Computed values

Formula & Symmetry & Method & Result & observed \\
\hline
PdTl2 & I4/mcm & the RPA on formation and cohesion (on PBEsol's orbitals) & formation energy from exact exchange plus RPA correlation (EXX+RPA) -0.17 eV per atom; cohesive energy E_coh from ACFDT-RPA 2.78 eV per atom & - \\
Hf2Al3Ge3 & P-4m2 & r2SCAN & net magnetic moment μ 0.00 μB/atom & - \\
HfIrPt2 & R-3m & r2SCAN & density 19.98 g/cm³; ΔE vs. competing phases 46 meV per atom; E_coh 7.21 eV per atom; density of states at the Fermi level 0.59 per eV per atom & - \\
NaMgAs & P4/nmm & DD-r2SCANH with spin-orbit coupling & calculated Eg 2.29 eV & - \\
Co2IO6 & P312 & HSE06 & calculated Eg 3.09 eV & - \\
Cs2ThF6 & P-3m1 & HSE06 & calculated Eg^dir 8.57 eV; density 4.99 g/cm³; ΔE vs. competing phases 52 meV per atom & - \\
LaCr2Si2C & P4/mmm & r2SCAN & highest magnetic moment on any atom 1.54 Bohr magnetons; net magnetization 0.00 T; Fermi-level spin polarization magnitude 0.0 %; magnetic energy difference ΔE = E_other − EFM (lowest-energy other order) -11 meV per magnetic atom & - \\
CaAuGa & Pnma & PBE & mean atomic volume 21.8 A^3/atom & volume 21.31 Å³/atom (diffraction) \\